Simulation summary

Crystal & Symmetry & Case & Method & Remark & Result & lab value \\
\hline
SrMg₂Pt & R3m & - & DFT (LDA) & doubtful: it includes the strain energy of another functional's geometry & formation energy from the elements -0.48 eV atom⁻¹ & - \\
Ba2SrMg & P4/mmm & (110) surface, 15.3 Å film & DFT-HSE06 & - & density of states N(E) averaged over approximately EF ± 0.2 eV 1.121 states/eV per atom & - \\
(100)-oriented RbNaSe surface & P4/nmm & 7.2 Å film & MGGAC & - & CBM depth below vacuum 1.44 eV & - \\
hafnium triselenide & P2₁/m & Pd replacing Se (site 3 of 3), 1 in 24 & DD-PBE0 & - & calculated maximum gap around the Fermi energy 0.790 eV; calculated occupied-unoccupied gap 0.790 eV & undoped HfSe3 (ZrSe3 type, P21/m): optical gap 1.02 eV (diffuse reflectance spectroscopy) \\
NaSr₃TaO₆ & R3̄c & neutral Sr vacancy, 44-atom cell & TASK & - & net spin magnetization integrated over the cell 2 Bohr magnetons; largest atomic spin magnetic moment 0.452 Bohr magnetons & - \\
CsCaInBr₆ & P312 & K replacing Cs, 1 in 6 & HISS+SOC & - & calculated maximum gap around the Fermi energy 4.567 eV; calculated occupied-unoccupied gap 4.567 eV & - \\
(001)-oriented arsenopyrite-type rhodium diantimonide surface & - & 6.0 Å film & DFT-r2SCAN & doubtful & electron work function 4.28 eV & - \\
Ti₃InN & R3̄m & Ag replacing Ti, 1 in 21 & SOGGA11 & - & calculated occupied-unoccupied gap 0.000 eV & - \\
V₃Al & Fm3̄m & - & DFT-r2SCAN & - & a-axis lattice constant 6.029 Å; mass density 5.450 g/cm3; nearest-neighbor distance averaged over all atoms 2.611 Å; minimum nearest-neighbour distance 2.611 Å & a = 6.144 Å (D03 (pseudo-Heusler), synchrotron x-ray diffraction) \\
Sr2CdO3 & P-3m1 & (10-10) surface, 15.4 Å film & MACE-MPA-0 (machine-learned potential) & doubtful: the cells may differ in a second way, such as a distortion that only some of them made, so their differences needn't come from the stated change & surface energy σ 1.17 J m-2 & - \\
ZrTiW₂Si₈ & C222 & neutral Si vacancy (next to 9 Si, 1 Ti, 2 W and 2 Zr), 24-atom cell, from the pure elements & AM05 & doubtful: it includes the strain energy of another functional's geometry & defect formation energy 2.20 eV & - \\
CuCdHgAlS4 & I-4 & - & PET-MAD-S 1.6 (machine-learned potential) & - & polycrystalline shear modulus in the Voigt-Reuss-Hill approximation 23.02 GPa; E_VRH 62.11 GPa; c11 87.35 GPa; c12 60.41 GPa; c13 59.71 GPa; c33 83.17 GPa & - \\